Simulation summary

Crystal & Symmetry & Theory & Formation energy [eV/atom] & observed \\
\hline
Eu1 I2 N2 Sr3 & P3m1, No. 156 & r²SCAN+rVV10 & -1.37 & - \\
TiTa$_{2}$Mn$_{3}$ intermetallic & P4/mmm, No. 123 & r2SCAN & -0.12 & - \\
Na6InF12 & R-3 & r2SCAN & -2.46 & - \\
strontium calcium tantalum oxide Sr$_{3}$CaTa$_{2}$O$_{9}$ & P2$_{1}$/c, No. 14 & r2SCAN & -3.34 & - \\
C$_{2}$H$_{6}$N$_{4}$S$_{2}$ & C2/c, No. 15 & r²SCAN+rVV10 & -0.13 & - \\
barium ruthenium oxide BaRuO$_{5}$ & R$\bar{3}$c, No. 167 & r2SCAN & -1.43 & - \\
BaCa$_{2}$La intermetallic & R3m, No. 160 & r2SCAN & 0.06 & - \\
calcium platinum silver germanide Ca$_{2}$Pt$_{3}$AgGe$_{4}$ & P$\bar{4}$m2, No. 115 & r2SCAN & -0.70 & - \\
magnesium ruthenium silicide MgRuSi & Fmmm, No. 69 & r2SCAN & -0.47 & - \\
C2 O6 Pu1 Rb1 & C2/c, No. 15 & r2SCAN & -2.21 & - \\
barium lanthanum copper oxide Ba$_{2}$LaCu$_{3}$O$_{6}$ & P4/mmm, No. 123 & r²SCAN+U & -2.16 & - \\
V9Mn2 & C2/m & r2SCAN & -0.07 & - \\
Sr$_{2}$Pt$_{3}$Al$_{5}$ intermetallic & Ibam, No. 72 & r2SCAN & -0.90 & - \\
TiTcRuSb & F-43m & r2SCAN & -0.55 & - \\
Ag$_{5}$In$_{3}$ intermetallic & Cmmm, No. 65 & r2SCAN & -0.02 & - \\
SrCaGaSn intermetallic & Amm2, No. 38 & r2SCAN & -0.67 & - \\
La$_{3}$Mg$_{4}$ intermetallic & I4/mmm, No. 139 & r2SCAN & -0.05 & - \\
yttrium platinum indium germanide Y$_{2}$Pt$_{4}$In$_{3}$Ge & P$\bar{4}$m2, No. 115 & r2SCAN & -0.78 & - \\
C2H10F7N2Ta & C2/c & r²SCAN+rVV10 & -1.51 & - \\
Al2 H4 O9 Si2 & Cc, No. 9 & r²SCAN+rVV10 & -2.46 & formation enthalpy = -4107 kJ/mol (powder, 298 K, drop-solution calorimetry in lead borate) \\
ordered Sc$_{2}$In$_{0.5}$Ga$_{0.5}$N & P$\bar{6}$m2, No. 187 & r2SCAN & -1.34 & - \\
potassium terbium thulium telluride K$_{2}$TbTmTe$_{4}$ & P2/m, No. 10 & r²SCAN+rVV10 & -1.65 & - \\
Sc$_{5}$Zn$_{2}$Bi intermetallic & I4/mcm, No. 140 & r2SCAN & -0.45 & - \\
lithium lead cerium sulfide LiPb$_{2}$CeS$_{4}$ & P2/m, No. 10 & r2SCAN & -1.33 & - \\
Mg2Ni5CuB2 & P4/mbm & r2SCAN & -0.28 & - \\
ZnGa2Al9 & P4/mmm & r2SCAN & 0.05 & - \\
ScNbRh$_{2}$Bi$_{2}$ intermetallic & Pmn2$_{1}$, No. 31 & r2SCAN & -0.64 & - \\
manganese palladium phosphide Mn$_{2}$Pd$_{8}$P & Immm, No. 71 & r2SCAN & -0.41 & - \\
TaNbNiPd & P4mm & r2SCAN & -0.26 & - \\
tantalum ruthenium antimonide Ta$_{5}$Ru$_{6}$Sb & Immm, No. 71 & r2SCAN & -0.36 & - \\
LiBa2CuH6 & Fm-3m & r2SCAN & -0.49 & - \\
thallium vanadium bromide Tl$_{2}$VBr$_{6}$ & C2/m, No. 12 & r²SCAN+U+rVV10 & -0.91 & - \\